Computed values

* WZ InP: GGA-PBE calculated density 4.595 g/cm³, average nearest-neighbor distance 2.575 angstrom, lattice constant a 4.201 angstrom, c-axis length 6.893 angstrom, average P-site bond length (4 nearest neighbors) 2.577 angstrom [measured: InP (P63mc): a = 4.142, c = 6.801 Å (nanostructure, X-ray diffraction); InP (zincblende, F-43m): density 4.78 g/cm³]
* Pb5Ge11 (P3m1, no. 156): GGA-PBEsol density of states within about 0.4 eV of the Fermi energy 0.242 states/eV per atom
* HfSi2O6 (C222), -2.4% biaxial strain in the (100) plane: GGA-PBEsol CBM effective mass 0.56 m_0
* HfZr3S8 (P1), -2.4% uniaxial strain along [100]: GGA-PBEsol calculated Eg^dir 0.863 eV